Computed values

crystal  symmetry  case  theory  calculated E_gap [eV]  lab value
Ag11Mg11Fe3AlO3F39  R3  -  HSE06  2.57  -
HgNi2O3  R-3m  -  r2SCAN+U  1.22  -
Cr2C  P-3m1  non-spin-polarized  r²SCAN  0.00  -
half-Heusler LiMgBi  F-43m  -  HSE06  1.12  band gap = 0.4 eV (antifluorite type)
BaLaSbO5  C2/m  non-spin-polarized  r²SCAN  3.41  -
La2Co2In  Cmmm  -  r²SCAN  0.00  -
FeInAsO  P4/nmm  -  r²SCAN  0.00  -
Cu8ZnBe3O16  P-4m2  -  HSE06  1.57  -
SbTeSe  C2/m  -  HSE06  0.00  -
Ag2HfVO5  Pna21  -  r2SCAN+U  1.23  -
HgIn2S4 thiospinel  -  -  G0W0 with spin-orbit coupling  1.57  band gap = 1.67 eV (10 K, optical transmission)
Mo3TcO11  Cm  -  r2SCAN+U  0.87  -
Mg2ScNbO6  R3  -  HSE06  5.40  -
MgTa2O4  Pnnm  -  r²SCAN  1.83  -
FeSn2Ge  Cmcm  -  r²SCAN  0.00  -
TiCr2Ir3  P2/c  -  r²SCAN  0.00  -
Cu4ZnO3  R-3m  -  r²SCAN  0.31  -
KBiRe2O6  Pmn21  -  HSE06  1.46  -
ThTe2  Immm  -  HSE06  0.00  -
MgCN2  I-42d  -  HSE06  5.52  -
Cu2InGaS4  I-4  -  HSE06  1.67  -
Ba4IrO6(O2)  P3121  -  HSE06  2.07  -
BaGe2NbN5  P212121  -  r2SCAN+rVV10  2.84  -
CsCdAs  P-6m2  non-spin-polarized  r2SCAN+rVV10  0.17  -
Sc6RuTe2  P-62m  -  r²SCAN  0.00  -
Y3InN4  Cmmm  -  HSE06  1.90  -
Cs4Li2Cu5GaF24  P2/m  -  r2SCAN+U  1.36  -
MgV3O4  Pm-3m  -  r2SCAN+U  1.96  -
HgZn4Se5  I-4  -  r2SCAN+rVV10  1.25  -
Cs2ZrMoO6  Fm-3m  -  HSE06  2.57  -
TiAg2  P-3m1  -  r2SCAN+D4  0.00  -
In2Sn2S5  P21/m  -  r2SCAN+rVV10  0.00  -